Simulation summary

Calculations on Ca<sub>3</sub>MgSc<sub>2</sub>Ag<sub>6</sub> (I4mm) with DFT (r2SCAN) yield a volume per atom of 22.1 Å³ per atom. Calculations on Mo2SnN (R3m) with DFT (r2SCAN) yield a volume per atom of 14.8 Å³ per atom. In experiments on KBiSe2 (R-3m) at ambient pressure, the volume is 30.22 Å³/atom (298 K, diffraction). Calculations on KBiSe<sub>2</sub> (R3m) (at 3 GPa) with optB88-vdW yield a volume per atom of 29.3 Å³ per atom. Experimentally, CuBr (F-43m) has a volume of 23.03 Å³/atom (diffraction). Calculations on γ-CuBr (F-43m) with hybrid DFT (HSE06) yield a volume per atom of 23.5 Å³ per atom. With N12, we obtain for TaVIr2O8 (Immm) (+0.5% biaxial strain in the (001) plane) a volume per atom of 10.7 Å³ per atom. With DFT (r2SCAN), we obtain for YCrF<sub>6</sub> (R-3) (-1.5% biaxial strain in the (0001) plane) a volume per atom of 16.3 Å³ per atom. Calculations on Ta2W2Mo (I4mm) with r2SCAN+rVV10 yield a volume per atom of 16.4 Å³ per atom. With SevenNet-l3i5 (machine-learned potential), we obtain for Hf<sub>2</sub>ZrTaTi<sub>8</sub> (C2/m) a volume per atom of 18.8 Å³ per atom.